Computed values

crystal & space group & measured & functional & volume [Å³ per atom] \\
\hline
Cs2At2Cl5 & C2/m & - & r²SCAN+rVV10 & 36.2 \\
MnNiIr$_2$ & I4/mmm, no. 139 & - & DFT (r2SCAN) & 13.1 \\
SrCd(OH)$_2$Cl$_2$ & P3m1, no. 156 & - & r²SCAN+rVV10 & 16.2 \\
B2 PdAl & Pm-3m & - & DFT (r2SCAN) & 14.2 \\
ScMgSn & I4/mmm, no. 139 & - & DFT (r2SCAN) & 22.9 \\
Li6HgI8 & Fm-3m & - & r²SCAN+rVV10 & 28.6 \\
ThRu$_3$B$_2$ & P6/mmm, no. 191 & volume = 13.54 Å³/atom (diffraction) & DFT (r2SCAN) & 13.5 \\
Cs$_3$Pu$_2$O$_7$ & I4/mmm, no. 139 & - & DFT (r2SCAN) & 18.8 \\
Ca$_3$Pd$_8$Ag & R3m, no. 160 & - & DFT (r2SCAN) & 18.2 \\
Ba$_6$Pt$_2$NBr$_3$ & C2/m, no. 12 & - & r²SCAN+rVV10 & 33.0 \\
Ba2GaSn2 & Amm2 & - & DFT (r2SCAN) & 34.5 \\
FrNa$_2$NbS$_4$ & I$\bar{4}$2m, no. 121 & - & r²SCAN+rVV10 & 29.6 \\
RbThTe2Br & P21/m & - & r²SCAN+rVV10 & 41.4 \\
Li$_4$CoGeO$_6$ & C2, no. 5 & - & r²SCAN+U & 8.2 \\
Sr$_3$Ir$_2$As$_4$ & C2/m, no. 12 & - & DFT (r2SCAN) & 23.7 \\
TaNbCAs & P$\bar{3}$m1, no. 164 & - & DFT (r2SCAN) & 14.3 \\